(11-20) hexagonal CuAgLa2Si2 surface (#187), film 4.2 angstroms in thickness by DFT (PBEsol) => conduction band minimum below the vacuum level 3.4 eV
tetragonal WSi2 (I4/mmm), (001) surface, 3.9 Å film by DFT (LDA) => work function φ 4.7 eV [lab value: WSi2 (I4/mmm): work function 4.7 eV (300 K)]
rhombohedral SbI3 (#148), -0.5% biaxial strain in the (0001) plane by PBE+D3(BJ) => unit-cell parameter a 7.356 Å, c 20.57 Å [lab value: unstrained SbI3 (hR8, R-3): a = 7.47 Å]
tetragonal rutile VO2 by DFT (PBE) => D(E) averaged from about 0.2 eV below to about 0.2 eV above EF 0.512 states/eV per atom, spin polarization near the Fermi level 96.57 %, largest single-site spin moment (m_max) 0.839 μB
Fe2Ni2Tl2TeS3 (C2) by DFT (PBEsol) (remark: not the ground state) => mean nearest-neighbour (NN) distance of sulfur for a coordination number of 4 2.198 Å, mean nearest-neighbour (NN) distance of tellurium for a coordination number of 4 2.529 Å
PbI2, Bi_{Pb} in a sheet, sublattice concentration 1/12 by hybrid DFT (HSE06) => calculated width of the largest electronic gap close to EF 2.582 eV, total spin moment per cell 1 μB, largest single-site spin moment (m_max) 0.345 μB
(001) α-Fe surface, film 7.1 angstroms in thickness by DFT (r2SCAN) => D(E) averaged from about 0.2 eV below to about 0.2 eV above EF 0.683 states/eV per atom, spin polarization near the Fermi level -52.13 %, largest single-site spin moment (m_max) 3.177 μB
(11-20) rhombohedral RbCsClI surface (#160), film 10.2 angstroms in thickness by DFT (PBEsol) => calculated minimum vertical band gap 3.534 eV
PdTiMoS6 (Cm), sheet, 1 layer by r2SCAN+rVV10 => cleavage energy 0.4 J/m2
hexagonal Pd6Ge2Si (#189) by MACE-MPA-0 (machine-learned potential) => G_VRH 50.41 GPa, polycrystalline Young's modulus (Hill) 136.9 GPa, C11 231.6 GPa, C12 130.2 GPa, C13 140.1 GPa, C33 172.6 GPa
(001) CrB-type VB surface, film 4.5 angstroms in thickness by DFT (PBE) => surface energy 3.8 J/m2
cubic LiNa3H4 (#221) by DFT (LDA) (remark: doubtful: it includes the strain energy of another functional's geometry) => alloy formation enthalpy from the Fm-3m parent compounds NaH and LiH 43.21 meV atom⁻¹
(001) monoclinic TiZrO4 surface (#12), film 19.4 angstroms in thickness by AM05 => calculated band gap 2.9 eV [lab value: bulk TiZrO4 (alloy, Pbcn): band gap 3.65 eV (diffuse reflectance at room temperature)]
(010) orthorhombic HfSiO4 surface (#65), film 9.8 angstroms in thickness by DFT (PBE) (remark: doubtful: it includes the strain energy of another functional's geometry) => surface energy 1.4 J/m2
gray tin (Sn), (111) face, H-terminated 7.6 Å slab by DFT (PBEsol) => surface energy referenced to the bulk and molecular H2 0.390 J/m2
monoclinic InSc2Y2N5 (#12), neutral Y_{Sc}, 30-site supercell by HSE06+D3(BJ) => calculated width of the largest electronic gap close to EF 1.748 eV, calculated gap between the highest occupied and lowest unoccupied levels 1.748 eV
(11-20) trigonal Si3GeSn2 surface (#156), H-terminated 6.3 Å slab by DFT (PBE) => conduction band minimum below the vacuum level 3.3 eV
trigonal Zn2MgO3 (#156), N_{O} (next to 3 Mg and 1 Zn), sublattice concentration 1/12 by DFT (r2SCAN) => total spin moment per cell 1 μB, largest single-site spin moment (m_max) 0.508 μB
AlNaSi, (100)-oriented film, about 8 Å thick, with tin in place of the outermost aluminum by PBE+D3(BJ) => calculated band gap 0.0 eV
BiSb, (11-20)-oriented film, about 9 Å thick, with tin in place of the outermost antimony by DFT (PBE) => average nearest-neighbor distance 3.036 Å, geometric thickness (center to center of the outermost atoms) 7.472 Å, distance from a substituted site to the nearest host atom in the film 3.038 Å
rhombohedral GeSi5N8 (#166) by PBE0@PBE => calculated width of the largest electronic gap close to EF 4.333 eV, calculated gap between the highest occupied and lowest unoccupied levels 4.333 eV
tetragonal InNi2Sc2 (#127) by DFT (PBE) (remark: doubtful) => D(E) averaged from about 0.2 eV below to about 0.2 eV above EF 0.620 states/eV per atom
monoclinic SeS2 (#5) by rev-vdW-DF2 (remark: doubtful: the cell and its end members may not have kept one structure) => ΔE_mix vs. P3121 S and P3121 Se 23.48 meV atom⁻¹
trigonal MoTaSe3Te (#156), P_{Se} (site 1 of 3), sublattice concentration 1/12 by rev-vdW-DF2 => D(E) averaged from about 0.4 eV below to about 0.4 eV above EF 0.428 states/eV per atom
15R-SiC, P_{Si} (site 1 of 5), sublattice concentration 1/20 by DFT (PBEsol) => unit-cell parameter a 3.078 Å, c 37.66 Å, average distance from the dopant site to its 4 nearest neighbors 1.832 Å, ΔV/V (per-atom volumes) -0.503 %
(11-20) rhombohedral PtFe surface (#166), film 5.4 angstroms in thickness by DFT (PBE) => D(E) averaged from about 0.2 eV below to about 0.2 eV above EF 0.909 states/eV per atom, spin polarization near the Fermi level -64.62 %, largest single-site spin moment (m_max) 3.222 μB
Ti, (0001)-oriented film, ca. 9 Å thick by DFT (PBE) => D(E) averaged from about 0.2 eV below to about 0.2 eV above EF 1.671 states/eV per atom
BiSbSe2Te, neutral Se vacancy (next to 1 Bi and 2 Sb) in a sheet, 20-atom cell, from the pure elements by PET-OMAD-S (machine-learned potential) => formation energy E_f 1.2 eV
orthorhombic MoWN2 (#26) by LDA (VWN) => D(E) averaged from about 0.4 eV below to about 0.4 eV above EF 0.409 states/eV per atom
(001) cotunnite-type CaF2 surface, film 7.0 angstroms in thickness by DFT (PBE) => conduction band minimum below the vacuum level 1.2 eV
SrCu2Sb2 (P4/nmm), Au substituting for Cu (5-fold site), 25% Au by DFT (LDA) => D(E) averaged from about 0.4 eV below to about 0.4 eV above EF 0.273 states/eV per atom
pyrite-type PdAs2 by DFT (PBE) => D(E) averaged from about 0.4 eV below to about 0.4 eV above EF 0.211 states/eV per atom